Benchmark for Cs2SiSe4 (C2/m)

Volume: experiment: 35.12 Å³/atom (298 K, diffraction) | calculated: PBE+D3(BJ) 35.21 Å³/atom; DFT (PBEsol) 34.69 Å³/atom; r2SCAN meta-GGA 36.55 Å³/atom; PET-MAD-S 1.6 (machine-learned potential) 36.39 Å³/atom; r²SCAN+rVV10 34.9 Å³/atom; HSEsol 34.91 Å³/atom; DFT (PBE) 38.44 Å³/atom